DFT results

With DFT-PBEsol, we obtain for monoclinic KFeSe₂ in C2/c ((001) biaxial strain, ε = +1.5%) an a-axis length of 7.223 Å, a lattice parameter b of 11.69 Å, a lattice constant c of 5.401 Å, a theoretical density of 3.992 g/cm^3, a ⟨dNN⟩ of 2.567 Å and a d_min(Se–first shell) of 2.310 Å. With DFT-PBEsol, we obtain for tetragonal Y₂CuO₄ in I4/mmm (under an applied pressure of 8 GPa) an a-axis length of 3.780 Å, a lattice constant c of 11.30 Å, a theoretical density of 6.284 g/cm^3, a ⟨dNN⟩ of 2.067 Å, a d_min(Cu–first shell) of 1.890 Å and a maximum first-shell Cu–neighbour separation r_max of 1.890 Å. In experiments on Y2CuO4 (I4/mmm) at ambient pressure, a = 3.86, c = 11.72 Å (powder, X-ray diffraction). Calculations on rhombohedral Cs₂O in R-3m with DFT-PBE yield an a-axis length of 4.264 Å, a theoretical density of 3.976 g/cm^3, a ⟨dNN⟩ of 2.893 Å, a d_min(O–first shell) of 2.893 Å and a maximum first-shell O–neighbour separation r_max of 2.893 Å. Experimentally, it has a = 4.256, c = 18.99 Å (anti-CdCl2 type, single crystal, single-crystal X-ray diffraction) and a density of 4.71 g/cm³ (anti-CdCl2 type, powder, calculated from measured lattice constants, X-ray density). Calculations on a two-dimensional crystal of WMoO₆ with DFT-PBEsol yield an a-axis length of 3.702 Å, a lattice parameter b of 3.807 Å, a ⟨dNN⟩ of 1.773 Å and a thickness between the outermost atoms of 6.314 Å. Calculations on monoclinic As₂P₅I₃ in Cm (under an applied pressure of 8 GPa) with PBE+D3(BJ) yield an a-axis length of 13.11 Å, a lattice parameter b of 3.387 Å, a lattice constant c of 10.01 Å, a theoretical density of 5.567 g/cm^3, a ⟨dNN⟩ of 2.456 Å and a d_min(P–first shell) of 2.191 Å. With DFT-PBE, we obtain for InGa3P3Sb in Pmm2 (-2.4% uniaxial strain along [100]) an a-axis length of 3.964 Å, a lattice parameter b of 8.262 Å, a lattice constant c of 5.822 Å, a theoretical density of 4.691 g/cm^3, a ⟨dNN⟩ of 2.454 Å and a d_min(P–first shell) of 2.392 Å. Calculations on a two-dimensional crystal of TiOCl with DFT-PBEsol yield an a-axis length of 3.210 Å, a lattice parameter b of 3.990 Å, a ⟨dNN⟩ of 2.131 Å, a thickness between the outermost atoms of 4.930 Å, a d_min(Cl–first shell) of 2.399 Å and a maximum first-shell Cl–neighbour separation r_max of 2.399 Å. With PBE+U, we obtain for EuCo4Sn6 in I-42m an a-axis length of 6.787 Å and a lattice constant c of 9.392 Å. With r2SCAN+D3(BJ), we obtain for monoclinic WMoS₄ in Cm ((100) biaxial strain, ε = -3.6%) an a-axis length of 15.35 Å, a lattice parameter b of 3.057 Å, a lattice constant c of 10.59 Å, a theoretical density of 6.665 g/cm^3, a ⟨dNN⟩ of 2.378 Å and a d_min(Mo–first shell) of 2.375 Å. With DFT-PBEsol, we obtain for monoclinic ZrTi₂N₃ in P2/m (+2.4% [010] uniaxial strain) an a-axis length of 5.289 Å, a lattice parameter b of 3.144 Å, a lattice constant c of 7.460 Å, a theoretical density of 6.130 g/cm^3, a ⟨dNN⟩ of 2.139 Å and a d_min(Ti–first shell) of 2.096 Å. Calculations on tetragonal Mo₉PtNiCu in P4mm with DFT-PBEsol yield an a-axis length of 3.872 Å, a lattice constant c of 11.59 Å, a theoretical density of 11.29 g/cm^3 and a ⟨dNN⟩ of 2.709 Å. With PBE+D3(BJ), we obtain for trigonal TiSn₂S₄Se₂ in P-3m1 ((0001) biaxial strain, ε = +0.8%) an a-axis length of 3.667 Å, a lattice constant c of 17.30 Å, a theoretical density of 4.710 g/cm^3, a ⟨dNN⟩ of 2.572 Å, a d_min(Sn–first shell) of 2.585 Å and a maximum first-shell Sn–neighbour separation r_max of 2.682 Å. With DFT-PBE, we obtain for TaNbP2 in Pmm2 (-0.8% uniaxial strain along [010]) an a-axis length of 3.335 Å, a lattice parameter b of 3.309 Å, a lattice constant c of 5.775 Å, a theoretical density of 8.748 g/cm^3, a ⟨dNN⟩ of 2.538 Å and a d_min(Ta–first shell) of 2.536 Å. With DFT-PBE, we obtain for NbNiGe in Pnma an a-axis length of 6.331 Å, a lattice parameter b of 3.785 Å and a lattice constant c of 7.240 Å. With PBE+U, we obtain for orthorhombic RbCoTa₂O₇ in Pmma an a-axis length of 5.667 Å, a lattice parameter b of 11.46 Å and a lattice constant c of 5.524 Å. Calculations on hexagonal LaH₂F in P6/mmm (+1% [11-20] uniaxial strain) with DFT-PBEsol yield an a-axis length of 4.140 Å, a lattice constant c of 4.609 Å, a theoretical density of 3.858 g/cm^3, a ⟨dNN⟩ of 2.336 Å, a d_min(La–first shell) of 2.305 Å and a maximum first-shell La–neighbour separation r_max of 2.402 Å. Calculations on orthorhombic RbGdSiSe₄ in P2₁2₁2₁ with PBE+U yield an a-axis length of 6.756 Å, a lattice parameter b of 7.058 Å and a lattice constant c of 18.06 Å. With DFT (r2SCAN), we obtain for orthorhombic Ga₂AlN₃ in Imm2 (-1% [010] uniaxial strain) an a-axis length of 3.148 Å, a lattice parameter b of 9.358 Å, a lattice constant c of 4.477 Å, a theoretical density of 5.249 g/cm^3, a ⟨dNN⟩ of 1.903 Å and a d_min(Al–first shell) of 1.879 Å. Calculations on orthorhombic AlB₂P₃ in Cmcm (under an applied pressure of 2 GPa) with rev-vdW-DF2 yield an a-axis length of 3.368 Å, a lattice parameter b of 18.40 Å, a lattice constant c of 6.310 Å, a theoretical density of 2.404 g/cm^3, a ⟨dNN⟩ of 1.930 Å and a d_min(Al–first shell) of 2.206 Å. Calculations on Sr2SbF in P4/mmm with DFT-PBEsol yield an a-axis length of 5.128 Å, a lattice constant c of 4.363 Å, a theoretical density of 4.575 g/cm^3 and a ⟨dNN⟩ of 2.764 Å. With DFT (r2SCAN), we obtain for Nb₂CAs MAX phase ((0001) biaxial strain, ε = +1.2%) an a-axis length of 3.385 Å, a lattice constant c of 11.76 Å, a theoretical density of 7.763 g/cm^3, a ⟨dNN⟩ of 2.354 Å, a d_min(As–first shell) of 2.680 Å and a maximum first-shell As–neighbour separation r_max of 2.680 Å. In experiments on unstrained Nb2CAs (MAX phase, P63/mmc), a = 3.31, c = 11.9 Å. In experiments on unstrained Nb2CAs (P63/mmc), the density is 8.025 g/cm³ (theoretical density from lattice parameters). With DFT-PBE, we obtain for trigonal Na₃TaNb₂O₉ in P-3m1 ((0001) biaxial strain, ε = +2%) an a-axis length of 5.731 Å, a lattice constant c of 6.757 Å, a theoretical density of 5.009 g/cm^3, a ⟨dNN⟩ of 2.158 Å, a d_min(O–first shell) of 1.998 Å and a maximum first-shell O–neighbour separation r_max of 2.005 Å. With DFT-PBEsol, we obtain for a two-dimensional crystal of GeSe an a-axis length of 3.940 Å, a lattice parameter b of 4.050 Å, a ⟨dNN⟩ of 2.506 Å and a thickness between the outermost atoms of 2.655 Å. With DFT-PBEsol, we obtain for orthorhombic InAlPSb in Pmm2 (-1.2% [001] uniaxial strain) an a-axis length of 4.222 Å, a lattice parameter b of 4.293 Å, a lattice constant c of 5.932 Å, a theoretical density of 4.550 g/cm^3, a ⟨dNN⟩ of 2.519 Å and a d_min(Al–first shell) of 2.434 Å.